## InGa3N4 [P-4m2], +1.5% uniaxial strain along [100]
HSE06 hybrid DFT results
calculated Eg: 1.98 eV
observed: In0.25Ga0.75N (alloy, wurtzite, P63mc): band gap 2.71 eV (film, spectroscopic ellipsometry)

## BaBO3 [P1, #1], at 1.5 GPa
DFT (PBEsol) results
remark: without LO-TO splitting
highest-frequency Γ mode without LO–TO splitting: 1406 cm-1

## ZrAuIn [F-43m, #216]
PET-OMAD-S (machine-learned potential) results
remark: without LO-TO splitting
highest-frequency Γ mode without LO–TO splitting: 176 cm-1

## ScAsSSe3 [P1, #1]
TM results
mean atomic volume: 25.3 Å³ per atom

## Be4Se3O [P-43m, #215], [110] axis strained uniaxially by -1%
N12 results
softest optical mode frequency at q = 0 (negative if unstable): 151.2 cm-1
average ε∞: 5.899
long-wavelength refractive index n∞ averaged over polarisation directions: 2.429

## RhAsSe [P2_13, #198]
r2SCAN meta-GGA results
cell parameter a: 5.969 Å
density ρ: 8.020 g/cm³
mean nearest-neighbour (NN) spacing: 2.443 Å
minimum distance from Rh to its nearest neighbors: 2.461 Å
maximum first-shell bond length around rhodium: 2.518 Å
observed: RhAsSe (pyrite-type derivative): density 8.16 g/cm³ (298 K, X-ray density)

## YSc2 [R-3m, #166]
rSCAN results
DOS near EF (about ±0.2 eV): 1.806 states/eV per atom
average band velocity magnitude at EF: 2.048 10⁵ m/s

## BeCdGe2As4 [I-4, #82]
r2SCAN meta-GGA results
remark: without LO-TO splitting
highest-frequency Γ mode without LO–TO splitting: 470 cm-1

## GaAl3N3P [Cm, #8]
HSE06 hybrid DFT results
calculated Eg: 0.59 eV

## Cs3Sc2AlSb3H3 [R3, #146]
r2SCAN meta-GGA results
mean atomic volume: 32.2 Å³ per atom

## Ba2SrAs2 [P-3m1], -1.5% biaxial strain in the (0001) plane
r2SCAN meta-GGA results
softest optical mode frequency at q = 0 (negative if unstable): 68.74 cm-1

## Ba3SrTa2O9 [P-3m1, #164], biaxial ε∥ = -1%, (0001) plane
HSE12s results
calculated Eg: 5.23 eV